{"compound": "SnPtSe4", "system": "two-dimensional (2D) nanosheet, strained -2% along both in-plane axes", "method": "DFT (PBEsol)", "valence band maximum below the vacuum level [eV]": 5.28}
{"compound": "marcasite-type ruthenium diarsenide", "system": "+0.75% [010] uniaxial strain", "method": "PBE+SOC", "remark": "doubtful", "hole effective mass (harmonic mean over directions) [mₑ]": 0.289}
{"compound": "YSc4AlN6", "space_group": "No. 8", "method": "rSCAN", "hole effective mass (harmonic mean over directions) [mₑ]": 0.368}
{"compound": "Ta3Li", "space_group": "No. 223", "method": "PET-OMat-S (machine-learned potential)", "average volume per atom [Å^3/atom]": 17.2}
{"compound": "HfNbTi2Si4", "space_group": "Pmmm", "method": "DFT (PBE)", "electronic DOS in a window of about ±0.2 eV centered on the Fermi energy [states/eV per atom]": 0.565}
{"compound": "CoVSi4", "space_group": "No. 166", "method": "PET-OMat-S (machine-learned potential)", "frequency of the lowest Γ-point optical mode (negative values denote imaginary frequencies) [cm-1]": 108.2}
{"compound": "Ag6GeWS8", "space_group": "Pm", "method": "DFT (PBE)", "effective mass of electrons [mₑ]": 0.92}
{"compound": "CuBiSCl2", "space_group": "Cmcm", "system": "-2% uniaxial strain along [010]", "method": "DFT (PBEsol)", "remark": "doubtful: it relaxed to a cell whose proportions differ from the given one's by over 8%", "strain energy [meV atom⁻¹]": 0.764, "axial stress under uniaxial loading (tensile positive) [GPa]": -0.579}
{"compound": "rock-salt TaC", "space_group": "Fm-3m", "method": "DFT (PBE)", "electronic DOS in a window of about ±0.2 eV centered on the Fermi energy [states/eV per atom]": 0.322, "average Fermi velocity [10⁵ m/s]": 9.459, "isotropically averaged Drude plasma energy [eV]": 8.159, "product of resistivity and electron mean free path, averaged over directions [10⁻¹⁶ Ω m²]": 7.072, "experiment": "plasma energy = 7.9 eV (fit to optical phase data)"}
{"compound": "RbKCrF6", "space_group": "No. 186", "method": "PBE+U", "ΔEf [eV/atom]": -2.97}
{"compound": "RuCuAl4", "space_group": "No. 123", "method": "DFT (PBEsol)", "electronic DOS in a window of about ±0.2 eV centered on the Fermi energy [states/eV per atom]": 0.348}
{"compound": "Ni2In3", "space_group": "No. 164", "system": "at a pressure of 9 GPa", "method": "DFT (PBEsol)", "(ρλ)_c [10⁻¹⁶ Ω m²]": 17.44}
{"compound": "TaW3Si8", "space_group": "No. 139", "system": "+1% [001] uniaxial strain", "method": "DFT (PBE)", "electronic DOS in a window of about ±0.4 eV centered on the Fermi energy [states/eV per atom]": 0.233, "strain energy [meV atom⁻¹]": 1.866, "axial stress under uniaxial loading (tensile positive) [GPa]": 4.307}
{"compound": "SiWO5", "space_group": "No. 6", "method": "DFT (PBE)", "density ρ [g cm⁻³]": 4.935, "average nearest-neighbour interatomic distance [Å]": 1.746, "a [Å]": 5.107, "unit-cell edge length b [Å]": 3.290, "cell parameter along the c axis [Å]": 6.330, "lattice angle β of the conventional cell [degrees]": 112.6}
{"compound": "MoReS2Se2", "space_group": "No. 187", "method": "rSCAN", "electronic DOS in a window of about ±0.2 eV centered on the Fermi energy [states/eV per atom]": 0.387}
{"compound": "marcasite FeS2", "space_group": "Pnnm", "system": "-2% biaxial strain in the (001) plane", "method": "HSE06 hybrid DFT", "calculated minimum direct band gap [eV]": 2.728}
{"compound": "Pd2Ni2GeSi3", "space_group": "Pm", "method": "DFT (PBE)", "average volume per atom [Å^3/atom]": 14.0}
{"compound": "W4S3Se5", "space_group": "No. 6", "method": "r2SCANh", "calculated electronic band gap [eV]": 1.39}
{"compound": "In3NAs2", "space_group": "Imm2", "system": "+1% biaxial strain in the (001) plane", "method": "DFT (PBEsol)", "strain energy [meV atom⁻¹]": 1.026, "mean in-plane stress (negative in compression) [GPa]": 0.777}
{"compound": "Cd2SSe", "space_group": "No. 160", "system": "biaxial ε∥ = +3%, (0001) plane", "method": "Stillinger-Weber (force field)", "strain energy [meV atom⁻¹]": 17.56, "mean in-plane stress (negative in compression) [GPa]": 3.437}
{"compound": "Fe2SeTe", "system": "two-dimensional (2D) nanosheet", "method": "DFT (PBEsol)", "remark": "doubtful", "electronic DOS in a window of about ±0.2 eV centered on the Fermi energy [states/eV per atom]": 0.486, "spin polarisation in the vicinity of the Fermi level [%]": -30.78}
{"compound": "Ni2In-type magnesium germanide", "method": "DFT (PBEsol)", "density ρ [g cm⁻³]": 3.496, "average nearest-neighbour interatomic distance [Å]": 2.813, "a [Å]": 4.688, "cell parameter along the c axis [Å]": 6.052, "mean first-shell distance ⟨R⟩ for the Mg site [Å]": 3.022, "experiment": "Mg2Ge (cubic, Fm-3m): density = 3.09 g/cm³"}
{"compound": "GeBi2Te4", "system": "two-dimensional (2D) nanosheet, strained +0.5% along both in-plane axes", "method": "r2SCAN meta-GGA", "calculated minimum direct band gap [eV]": 0.745}
{"compound": "lithium calcium silicate (Li2CaSiO4)", "space_group": "No. 121", "system": "at a pressure of 2.5 GPa", "method": "DFT (PBEsol)", "calculated minimum direct band gap [eV]": 6.015}